Compound  Symmetry  System  Method  Remark  Result  experimental value
IrSi2  Fm-3m, #225  -  DFT (PBEsol)  -  bulk modulus 197 GPa  -
Cs3Li2CuTe3  P-1, #2  (001) face  r2SCAN+rVV10  -  semilocal electron affinity 0.23 eV; semilocal ionisation energy 2.24 eV  -
YNiSn  Pnma, #62  -  r2SCAN meta-GGA  -  density 7.28 g/cm³; energy above competing phases -40 meV/atom; cohesive energy 4.72 eV/atom; states at Fermi level 0.52 per eV per atom  -
CsNi3S4  P6/mmm  -  r2SCAN meta-GGA  -  net magnetic moment 0.00 μB/atom  -
Ge2(SO3)(SeO3)3  R-3  -  r2SCAN+rVV10  -  volume 12.7 Å³/atom  -
Na2SnGeP2  Pm  (001) surface  r2SCAN+rVV10  may be polar  surface energy 0.58 J/m2  -
MgNiO3  R3c, #161  -  r2SCAN+U  -  net magnetic moment 0.00 μB/atom  -
CsAg7Bi8F32  I4/mmm, #139  -  r2SCAN0  -  theoretical band gap 4.91 eV  -
RuSO4  Cmcm, #63  -  r2SCAN meta-GGA  -  volume 11.3 Å³/atom  -
MoO3  R3c, #161  -  r2SCAN+U  -  theoretical band gap 2.07 eV  MoO3 (orthorhombic alpha-MoO3, Pnma): band gap 3.2 eV
TiV2MoO10  P4, #75  -  r2SCAN+U  -  swelling on filling with Li 4.8 %; mean voltage on filling with Li 3.13 V; energy above rivals once filled with Li 61 meV per atom; Li atoms taken up per formula unit 1; mean binding energy of Li in the voids 3.13 eV  -
Cs2VSbSeS4  Pnma, #62  -  r2SCAN+rVV10  -  bulk modulus 11 GPa  -
CdAl3SiP5  P21  -  HSE06 hybrid DFT  -  theoretical least direct gap 2.57 eV; theoretical band gap with spin-orbit coupling 2.53 eV  -
Ag3CrF6  R-3c, #167  (01-12) face  r2SCAN meta-GGA  -  adsorption energy of CO by r2SCAN -0.97 eV  -
Ba3Al4Sb2Si4O22  P-3  -  HSE06 hybrid DFT  -  theoretical band gap 5.19 eV  -
Ti5MoSn3  P63/mcm, #193  -  r2SCAN meta-GGA  -  volume 18.1 Å³/atom  -
CsRbHf4Zr4N10  Pmc21, #26  -  r2SCAN+rVV10  -  volume 13.6 Å³/atom  -
ScZr2N3  P-3m1, #164  -  r2SCAN meta-GGA  -  volume 11.8 Å³/atom  -
Li2HgCl4  Fd-3m  -  DD-r2SCANH with spin-orbit coupling  -  excess of the least direct gap over the band gap by DD-r2SCANH 0.00 eV  -
Y2ZnSe4  Fd-3m, #227  (100) face  r2SCAN+rVV10  -  surface energy 0.61 J/m2  -
Ba19Se21  C2/m, #12  (100) face  the study of adsorption in HSE06+D4 (starting from r2SCAN+rVV10's structures)  -  adsorption energy of H by HSE06+D4 0.49 eV  -
Mg2Hg8SeS9  C2, #5  -  r2SCAN+rVV10  -  volume 22.8 Å³/atom  -
Sc8InSeS11  P-3m1  -  r2SCAN meta-GGA  -  volume 24.2 Å³/atom  -
SrHf2O5  Amm2, #38  -  r2SCAN, an upper bound  -  depth of the polar well 4.2 meV per atom; barrier to reversing the polarisation 4.2 meV per atom  -
C14 FeBe2  P63/mmc  (0001) surface  RPBE  -  adsorption energy of N by RPBE -0.70 eV  -
Ti2WO7  C2/m, #12  -  r2SCAN+U  -  bulk modulus 155 GPa  -
SnTe2  P-3m1, #164  -  r2SCAN meta-GGA  -  volume 33.4 Å³/atom  -
Ba11Bi4Te5  Cc, #9  -  r2SCAN+rVV10  -  net magnetic moment 0.00 μB/atom  -
La2MgPtO6  P21/c, #14  -  derived from HSE06, and from the study of doping limits (r2SCAN, against HSE06's band edges)  -  span between the two doping limits 1.90 eV  -
Ba2MnO3  Pnma, #62  -  r2SCAN+U  -  lead of parallel spins over the best other order -27 meV per magnetic atom  -
Cs2Sc5Th3As4Te6  R-3m, #166  compare: mixture  PBEsol against the same mixture relaxed again  -  energy in PBEsol above the mixture of its competing phases 34 meV per atom  -
Ag2FeS3  Cc  -  r2SCAN meta-GGA  -  density 4.76 g/cm³; energy above competing phases 84 meV/atom; cohesive energy 3.46 eV/atom; states at Fermi level 0.50 per eV per atom  -